Calculated properties

Formula  Space group  Theory  Remark  Formation energy from the elements [eV per atom]  measured
hexagonal Ni<sub>3</sub>Sn  -  RPBE  doubtful: it includes the strain energy of another functional's geometry  -0.13  formation enthalpy = -93.8 kJ/mol
phenacite-type germanium nitride  -  PBEsol  doubtful  -0.14  Ge3N4 (phase not stated): formation enthalpy = -65.3 kJ/mol (298 K)
Mo<sub>2</sub>Cr<sub>2</sub>CN<sub>3</sub>  No. 156  PBEsol  -  -0.55  -
SnGe  No. 69  SevenNet-0 (machine-learned potential)  -  0.13  -